DFT results

- Al<sub>2</sub>H<sub>2</sub>SSe (#1): HSE06+D3(BJ) (remark: doubtful: the cell isn't fully relaxed) calculated band gap 2.7 eV
- Cd<sub>2</sub>RhZn<sub>3</sub> (#123): DFT-PBEsol density of states within about 0.4 eV of the Fermi level 0.329 states/eV per atom, highest zone-centre vibration of the computed cell 220.8 cm⁻¹
- XeCl2 (I4/mmm): SevenNet-0+D3(BJ) (machine-learned potential) (remark: doubtful: it relaxed to a cell whose proportions differ from the given one's by over 8%; without LO-TO splitting) highest zone-center phonon 532 cm-1
- NbIn3 (I4/mmm): DFT-HSE06 lowest optical phonon at the zone centre (negative if imaginary) 89.21 cm⁻¹
- CsO<sub>2</sub>Tl (#166), -2.25% biaxial strain in the (0001) plane: DFT-HSE06 calculated band gap 2.3 eV
- CsRb<sub>2</sub>TaTe<sub>4</sub> (#121): DFT-PBEsol electron effective mass 0.75 m_e
- O<sub>8</sub>V<sub>2</sub>Zn<sub>3</sub> (#2), at 15 GPa: DFT (LDA) volume 10 Å³/atom
- Al<sub>3</sub>As<sub>3</sub>InP (#156): DFT-PBEsol (remark: doubtful) mean electronic relative permittivity 9.983, long-wavelength refractive index (mean over directions) 3.160
- MgZnSeTe (R3m), -0.8% biaxial strain in the (0001) plane: DFT-HSE06 calculated band gap 2.5 eV
- InTaO4 (Cmmm), +4.5% shear strain between [010] and [100]: HISS calculated smallest direct gap 5.005 eV
- HgTl2Cl2 (I4/mmm): DFT-PBEsol volume 35 Å³/atom
- InMgRh<sub>2</sub> (#225): DFT-r2SCAN lowest optical phonon at the zone centre (negative if imaginary) 168.6 cm⁻¹
- Rb2SrSnS4 (I-42m): HSEsol calculated band gap 3.4 eV
- CsFH<sub>2</sub>Sr (#123), at 1 GPa: DFT (LDA) (remark: without LO-TO splitting) highest zone-center phonon 1208 cm-1
- LaZr3Al8 (P3m1): DFT-PBEsol density of states within about 0.4 eV of the Fermi level 0.437 states/eV per atom, shear modulus (Hill average) 74.76 GPa, Young's modulus (Hill average) 179.5 GPa, elastic constant C11 212.2 GPa, elastic constant C12 50.28 GPa, elastic constant C13 55.80 GPa
- AgHg<sub>2</sub>InS<sub>4</sub> (#121): r²SCAN+SOC calculated band gap 0.2 eV
- CoGe<sub>2</sub> (#225): PBEsol+DMFT largest lasting moment of a d shell in the paramagnet 0.079 μB, largest instantaneous moment of a d shell 1.331 μB, mass enhancement of the quasiparticles 1.179
- GeSe<sub>6</sub>SiSn<sub>2</sub> (#146): AM05 formation energy -0.2 eV/atom
- NbSi (#62): DFT-PBEsol formation energy -0.6 eV/atom
- monoclinic AsSi: HSE06+D3(BJ) calculated smallest direct gap 1.260 eV [measured: band gap = 1.45 eV (powder, diffuse reflectance)]
- AlMgRhTi (#216): DFT-r2SCAN lattice constant a 6.226 Å, density 5.560 g/cm³, mean distance to the nearest neighbour 2.696 Å
- GaIn<sub>4</sub>PSb<sub>4</sub> (#160): DFT (LDA) density of states within about 0.2 eV of the Fermi level 0.046 states/eV per atom
- Ge2MoSiO6 (R3): r²SCAN+rVV10 spin polarisation near the Fermi level 99.98 %, largest spin moment on one atom 1.258 μB
- BiIO<sub>2</sub>Zn (#107): SOGGA11 (remark: doubtful: it relaxed to a cell whose proportions differ from the given one's by over 8%) elastic constant C11 90.63 GPa, elastic constant C12 47.83 GPa, elastic constant C13 6.50 GPa, elastic constant C33 14.09 GPa, elastic constant C44 -16.80 GPa